WMoS3Se (space group P3m1), I substituting for Se, 1 in 4 by PBEsol (remark: doubtful: it includes the strain energy of another functional's geometry) -> substitutional energy 1.91 eV
CrSi2-type TaGe2 (0001) surface, 9.0-Å-thick slab by AM05 -> work function φ 4.20 eV
TaVO5 (0 1 0) surface (space group P2_1/m, No. 11), 9.4-Å-thick slab by PBE -> computed bandgap energy 1.23 eV
Mg2SnS3 (10-10) surface (space group P-3m1, No. 164), 9.8-Å-thick slab by r2SCAN -> ionization potential 4.35 eV
ZrCuInBi (1 0 0) surface (space group P4/nmm, No. 129), 6.3-Å-thick slab by PBE -> work function φ 4.03 eV
AgBiSeS (space group P2/m) by r2SCAN+D4 -> cell volume per atom 23.3 Å³ per atom
rock-salt LiI (1 1 0) surface, 17.0-Å-thick slab by PBEsol -> electron affinity (EA) 2.03 eV [measured: LiI (Fm-3m): electron affinity 1.4 eV]
zinc-blende Si0.5Ge0.5, Mn_Si, sublattice concentration 1/27 by PBE -> computed E_LUMO − E_HOMO 0.000 eV
LiSbSe2 (space group Cm), (010) surface, 11.4 Å film by PBEsol -> computed bandgap energy 0.62 eV
ordered Ge0.5Si0.5O2 (1 1 0) surface (space group C222_1, No. 20), 10.2-Å-thick slab by HSE06@PBE -> computed bandgap energy 5.81 eV
ordered Hf0.75Ti0.25O2 (space group Fmm2, No. 42) by PBE -> lattice constant a 7.140 Å, b-axis length 7.141 Å, unit cell dimension c 10.49 Å
6H-CdI2 (space group P-3m1, No. 164), 2D sheet, 1 layer thick by PBE+D3(BJ) -> ionization potential 6.28 eV
full-Heusler Co2FeSi (1 1 0) surface, 4.0-Å-thick slab by PBE -> surface energy 1.97 J/m²
Ni2InSb (1 0 0) surface (space group Pmn2_1, No. 31), 7.7-Å-thick slab by PBEsol -> mean density of states in a window of roughly ±0.2 eV centred on E_F 0.530 states/eV per atom
IrRu (space group C2/m, No. 12) by PET-OMAD-S (machine-learned potential) -> enthalpy of mixing ΔH_mix with respect to pure P63/mmc ruthenium and P63/mmc iridium -61.09 meV per atom
ThCr2Si2-type BaRu2As2 (1 0 1) surface, 11.9-Å-thick slab by PBE -> average distance from each atom to its closest neighbor 2.618 Å, slab thickness between the outermost nuclei 10.73 Å, shortest interatomic distance 2.386 Å
NbN, (11-20)-oriented film, roughly 7 Å in thickness, outermost Nb sites occupied by Mo by optB86b-vdW -> computed bandgap energy 0.00 eV
SnGeSb2Te5 (space group Cm), (010) surface, 12.4 Å film by r2SCAN -> surface energy 0.14 J/m²
NiAl7 (space group Fmmm, No. 69) by PBEsol -> cell volume per atom 15.0 Å³ per atom
CuZnCdScS4 (space group I-4, No. 82) by PBEsol -> energy relative to the composition-weighted average of CuZn2ScS4 and CuCd2ScS4 in their I-42m forms -0.101 meV per atom, frequency of the highest optical mode at Γ in the computed cell 355.0 1/cm
Cd2PCl, (11-20) film, about 9 Å thick (on the ordered crystal's own axes) by PBEsol -> electron affinity (EA) 4.47 eV
L12 Pt3Mn (1 1 1) surface, 4.5-Å-thick slab by MACE-MPA-0 (machine-learned potential) -> surface energy 1.64 J/m²
NaYS2 (11-20) surface (space group R-3m, No. 166), 5.9-Å-thick slab by PBEsol -> electron affinity (EA) 2.90 eV
CdSb (space group Pbca, No. 61) by PET-OMAD-S+D3(BJ) (machine-learned potential) -> cell volume per atom 27.0 Å³ per atom [measured: volume 28.46 Å³/atom (diffraction)]